{"formula": "CaCd2ZnO4", "sg": "No. 156", "xc": "PBEsol", "calculated bandgap [eV]": 0.56}
{"formula": "tetragonal AgNbO3", "case": "+2% biaxial strain parallel to (001)", "xc": "PBEsol", "out-of-plane strain ε_⊥ for the (001) orientation [%]": -0.835}
{"formula": "AuCu6", "sg": "No. 166", "xc": "PBEsol", "lattice parameter along the a axis [Å]": 2.631, "lattice constant c [Å]": 43.36, "calculated density [g cm⁻³]": 11.08, "average nearest-neighbor distance [Å]": 2.513, "shortest center-to-vertex distance in the Au coordination polyhedron [Å]": 2.631, "distance from Au to its farthest first-shell neighbor [Å]": 2.733}
{"formula": "Cd8SSe4Te3", "sg": "P3m1", "case": "-0.5% biaxial strain in the (0001) plane", "xc": "Stillinger-Weber (force field)", "average volume per atom [A^3/atom]": 29.3}
{"formula": "Al2NP", "sg": "No. 156", "case": "pressure: 5 GPa", "xc": "r2SCAN", "frequency of the lowest Γ-point optical mode (negative values denote imaginary frequencies) [1/cm]": 80.78}
{"formula": "In2GeSiO7", "sg": "No. 8", "xc": "r2SCAN+D3(BJ)-ATM", "calculated smallest direct gap [eV]": 3.244}
{"formula": "ordered RuCl1.5Br1.5", "sg": "No. 38", "case": "+1% strain applied along the [100] axis", "xc": "rev-vdW-DF2", "lattice parameter along the a axis [Å]": 5.777, "b-axis length [Å]": 10.77, "lattice constant c [Å]": 6.235, "calculated density [g cm⁻³]": 4.691, "average nearest-neighbor distance [Å]": 2.419, "shortest center-to-vertex distance in the Ru coordination polyhedron [Å]": 2.375}
{"formula": "MoHg7", "sg": "No. 225", "xc": "PET-OMat-S (machine-learned potential)", "longitudinal sound velocity v_l (polycrystalline) [km s⁻¹]": 2.664, "polycrystalline transverse sound velocity [km s⁻¹]": 1.087, "elastic Debye temperature θ_D [K]": 130.6}
{"formula": "ordered K0.5Na0.5AlTe2", "sg": "No. 97", "case": "-1.5% strain applied along the [001] axis", "xc": "PBEsol", "total energy per atom referenced to zero strain [meV atom⁻¹]": 1.384, "tension-positive uniaxial stress [GPa]": -1.000}
{"formula": "21R-SiC", "lab value": "SiC (P3m1): volume = 10.33 Å³/atom (diffraction)", "xc": "PET-OMat-S (machine-learned potential)", "average volume per atom [A^3/atom]": 10.5}
{"formula": "ordered W0.25Mo0.75", "sg": "No. 10", "case": "+4.5% strain along [100], no Poisson relaxation", "xc": "rVV10", "near-Fermi-level density of states (DOS, window half-width ≈ 0.2 eV) [states/eV per atom]": 0.604, "average band velocity magnitude at E_F [10⁵ m/s]": 6.473, "total energy per atom referenced to zero strain [meV atom⁻¹]": 37.10, "tension-positive uniaxial stress [GPa]": 15.57}
{"formula": "rock-salt InP", "sg": "Fm-3m", "lab value": "InP (F-43m): Young's modulus = 89 GPa; InP (zincblende, F-43m): shear modulus = 36.5 GPa (isotropic polycrystal average)", "xc": "PBEsol", "near-Fermi-level density of states (DOS, window half-width ≈ 0.2 eV) [states/eV per atom]": 0.520, "average band velocity magnitude at E_F [10⁵ m/s]": 7.539, "Hill-averaged shear modulus G_H [GPa]": 40.13, "Young's modulus (Voigt–Reuss–Hill average) [GPa]": 104.2, "elastic modulus C11 [GPa]": 175.6, "elastic modulus C12 [GPa]": 41.20}
{"formula": "TiSi3C4", "sg": "No. 156", "xc": "r2SCAN", "average volume per atom [A^3/atom]": 11.0}
{"formula": "TiMn2", "sg": "No. 194", "case": "-1% biaxial strain parallel to (0001)", "xc": "SevenNet-0 (machine-learned potential)", "total energy per atom referenced to zero strain [meV atom⁻¹]": 1.777, "direction-averaged in-plane stress σ_ip (positive for tension) [GPa]": -2.310}
{"formula": "AgAuB4C4", "sg": "No. 10", "xc": "PET-OMat-S (machine-learned potential)", "formation energy per atom [eV/atom]": 0.27}
{"formula": "ordered Cd0.75Hg0.25Se", "sg": "No. 6", "xc": "PBE", "mean Se-site bond distance (CN = 4) [Å]": 2.694}
{"formula": "SrCu2As2", "sg": "No. 164", "case": "+1.2% biaxial strain parallel to (0001)", "xc": "r2SCAN", "lattice parameter along the a axis [Å]": 4.103, "lattice constant c [Å]": 7.148, "calculated density [g cm⁻³]": 5.809, "average nearest-neighbor distance [Å]": 2.539, "shortest center-to-vertex distance in the Cu coordination polyhedron [Å]": 2.391, "distance from Cu to its farthest first-shell neighbor [Å]": 2.460}
{"formula": "WCrCN", "sg": "No. 119", "case": "pressure: 6 GPa", "xc": "PBEsol", "lattice parameter along the a axis [Å]": 4.187, "lattice constant c [Å]": 8.409, "calculated density [g cm⁻³]": 11.80, "average nearest-neighbor distance [Å]": 2.051, "shortest center-to-vertex distance in the C coordination polyhedron [Å]": 2.036, "distance from C to its farthest first-shell neighbor [Å]": 2.169}
{"formula": "ordered Sn0.5Ge0.5", "sg": "No. 194", "xc": "GFN1-xTB (tight binding)", "average volume per atom [A^3/atom]": 21.4}
{"formula": "Li2Ni3Si", "sg": "No. 212", "xc": "PBE", "average volume per atom [A^3/atom]": 12.4}
{"formula": "In2AsBi", "sg": "No. 115", "case": "using the In2AsSb cell parameters", "xc": "vdW-DF", "near-Fermi-level density of states (DOS, window half-width ≈ 0.2 eV) [states/eV per atom]": 0.468, "average band velocity magnitude at E_F [10⁵ m/s]": 8.980}
{"formula": "MnO2", "sg": "No. 102", "case": "+1% strain applied along the [110] axis", "xc": "PBE+U", "magnetic moment [μ_B/atom]": 0.00}
{"formula": "ordered Zr0.5Ti0.5PdSi2", "sg": "No. 6", "case": "-2% biaxial strain parallel to (100)", "xc": "PET-OMAD-S (machine-learned potential)", "average volume per atom [A^3/atom]": 15.1}
{"formula": "MnFe3PdNi3", "sg": "No. 99", "case": "-0.5% strain applied along the [110] axis", "xc": "PBE", "magnetic moment [μ_B/atom]": 1.76}
{"formula": "CdCl2", "sg": "R-3m", "case": "+1.5% uniaxial strain along [1-100]", "lab value": "unstrained CdCl2 (R-3m): band gap = 6.4 eV (single crystal, near-normal-incidence reflectance)", "xc": "HSE06@PBE", "calculated bandgap [eV]": 4.67}
{"formula": "LiBeP", "sg": "No. 129", "case": "+1.5% biaxial strain in (001), no Poisson relaxation", "xc": "PET-OMAD-S (machine-learned potential)", "total energy per atom referenced to zero strain [meV atom⁻¹]": 3.047, "direction-averaged in-plane stress σ_ip (positive for tension) [GPa]": 2.561}
{"formula": "ordered Sn1.5GeSi0.5N4", "sg": "No. 6", "case": "+0.75% strain applied along the [100] axis", "xc": "PBE", "calculated bandgap [eV]": 0.82}
{"formula": "HfOsSi", "sg": "No. 189", "xc": "PBEsol", "remark": "doubtful: the average over energy may be far from the value at the Fermi level itself, and can even change the other way", "near-Fermi-level density of states (DOS, window half-width ≈ 0.2 eV) [states/eV per atom]": 0.430}
{"formula": "PdS2", "sg": "Pbca", "lab value": "a = 5.46, b = 5.541, c = 7.531 Å (diffraction, on the paper's own axes), density = 4.71 g/cm³ (orthorhombic)", "xc": "PBE+D3(BJ)", "lattice parameter along the a axis [Å]": 5.510, "b-axis length [Å]": 5.576, "lattice constant c [Å]": 7.120, "calculated density [g cm⁻³]": 5.178, "average nearest-neighbor distance [Å]": 2.164, "shortest center-to-vertex distance in the Pd coordination polyhedron [Å]": 2.335}
{"formula": "W3Mo", "sg": "P2/m", "case": "+1.5% uniaxial strain along [100], other dimensions held", "xc": "TPSS", "near-Fermi-level density of states (DOS, window half-width ≈ 0.2 eV) [states/eV per atom]": 0.481}
{"formula": "Nb3Mo3C4", "sg": "P4mm", "case": "at 2.5 GPa", "xc": "r2SCAN", "lattice parameter along the a axis [Å]": 3.124, "lattice constant c [Å]": 12.49, "calculated density [g cm⁻³]": 8.370, "average nearest-neighbor distance [Å]": 2.100, "shortest center-to-vertex distance in the C coordination polyhedron [Å]": 2.045, "distance from C to its farthest first-shell neighbor [Å]": 2.210}
{"formula": "SrSc2NbO6", "sg": "R32", "xc": "AM05", "density of states at the Fermi level [states/eV per atom]": 0.584}